Calculated properties

At the DFT (LDA) level, a 2D sheet of GaTe in R3m (2L) shows a calculated minimum direct energy gap of 1.162 eV. In experiments on GaTe (P63/mmc), the smallest direct gap is 1.45 eV (film, optical transmission).
According to DFT-PBE, Ti$_5$CN$_4$(010) in Immm (d$_{slab}$ = 8.5 Å) has a calculated E$_{gap}$ of 0.00 eV.
According to MACE-MPA-0+D3(BJ) (machine-learned potential), Ge at the Ga position (Ge$_\text{Ga}$) in InGaSe$_2$ in P$\bar{3}$m1 ((0001)-oriented, in-plane biaxial strain of -1.2%, 1 of 8 sites doped) has an energy of substitution of 0.95 eV.
At the DFT-r2SCAN level, Hf$_3$Ge$_2$(100) in P4/mbm (d$_{slab}$ = 3.5 Å) shows a work function Φ of 3.94 eV.
According to DFT-PBE, Mn$_2$Co$_2$N in Cmmm has a DOS near E$_F$ (about ±0.4 eV) of 0.759 states/eV per atom, a spin polarization ratio near the Fermi energy of 16.83 % and a maximum local spin moment of 2.453 μB.
According to AM05, a neutral interstitial C atom (C$_\text{i}$) in fcc Al (relative to the pure elements, supercell of 27 atoms) (remark: doubtful: it includes the strain energy of another functional's geometry) has a defect formation enthalpy ΔH$_f$ of 1.58 eV.
According to DFT (LDA), a 2D sheet of MoSeTe in R3m (1-layer slab) (remark: doubtful) has an IP of 5.83 eV.
According to HSE06@PBE, ZrGeSi$_4$N$_8$ in C2/m has a calculated E$_{gap}$ of 2.65 eV.
According to revPBE, θ-TaN(11$\bar{2}$0) (d$_{slab}$ = 7.3 Å) has a DOS near E$_F$ (about ±0.2 eV) of 0.525 states/eV per atom.
According to DFT-r2SCAN, S at the O position (S$_\text{O}$) in CsO$_2$ in I4/mmm ((001)-oriented, in-plane biaxial strain of -2%, 1 of 16 sites doped) has a DOS near E$_F$ (about ±0.4 eV) of 1.167 states/eV per atom.
According to DFT-PBEsol, Pd2Ni3Ir3Si8 in Cm has a V/N of 13.4 A^3/atom.
According to PET-MAD-S 1.6 (machine-learned potential), CuPt-ordered In$_2$PAs(11$\bar{2}$0) (d$_{slab}$ = 6.3 Å) has a surface formation energy of 0.69 J/m².
According to MACE-MPA-0 (machine-learned potential), NiAs-type VP(10$\bar{1}$0) (d$_{slab}$ = 8.0 Å) has a surface formation energy of 1.65 J/m².
According to WC, Cu$_3$TaTe$_2$Se$_2$ in Cmm2 (remark: doubtful: it includes the strain energy of another functional's geometry) has an energy relative to the composition-weighted average of Cu$_3$TaTe$_4$ and Cu$_3$TaSe$_4$ in their P$\bar{4}$3m forms of 1.314 meV atom⁻¹.
According to DFT (LDA), the (100) surface of AlCu in C2/m (17.3 Å film) (remark: doubtful: it includes the strain energy of another functional's geometry) has a surface formation energy of 1.21 J/m².
At the DFT-PBEsol level, Ge at the Si position (Ge$_\text{Si}$) (site 2 of 3) in Si$_5$C in I$\bar{4}$m2 (1 of 45 replaced) shows a lattice parameter a of 3.570 Å, a c lattice constant of 15.41 Å, a ⟨d$_{NN}$⟩ (dopant site, 4-fold coordination) of 2.316 Å and a ΔV$_{atom}$/V$_{atom}$ of 0.222 %.
According to DFT-PBE, BaSi$_2$(11$\bar{2}$0) in P6/mmm (d$_{slab}$ = 8.1 Å) has a work function Φ of 3.17 eV.
At the GFN1-xTB (tight binding) level, Ge$_{15}$P in R$\bar{3}$m (close dopant pair) shows a DOS near E$_F$ (about ±0.4 eV) of 0.066 states/eV per atom and a pairwise interaction energy ΔE$_{int}$ (positive = repulsive) of -0.864 eV.
At the r2SCAN+rVV10 level, the (10-10) surface of hcp Cd in P63/mmc (12.7 Å film) (remark: doubtful: it includes the strain energy of another functional's geometry) shows a surface formation energy of 0.64 J/m². In experiments on Cd (phase not stated), the mean surface energy is 0.675 J/m² (563 to 573 K).
At the DFT-PBEsol level, a neutral Se interstitial in Sn3SeTe2 in P-3m1 (24-atom cell, from the pure elements) shows a defect formation enthalpy ΔH$_f$ of 1.83 eV.
According to DFT-PBEsol, HfZr$_4$N$_5$(001) in I4/m (d$_{slab}$ = 6.8 Å) (remark: doubtful) has a DOS near E$_F$ (about ±0.2 eV) of 0.315 states/eV per atom.
At the MACE-MPA-0 (machine-learned potential) level, O substituting for N (site 1 of 2) in beta-Ge3N4 in P63/m (1 in 16) shows an energy of substitution of -1.79 eV.
At the DFT-PBE level, a neutral Co interstitial (Co$_\text{i}$) in YCoGa$_5$ in P4/mmm (28 atoms/cell) shows a maximum atomic displacement in the host lattice of 0.296 Å.
According to DFT-r2SCAN, TiN(10$\bar{1}$0) in P6$_3$/mmc (d$_{slab}$ = 10.1 Å) (remark: doubtful: it includes the strain energy of another functional's geometry) has a surface formation energy of 2.33 J/m².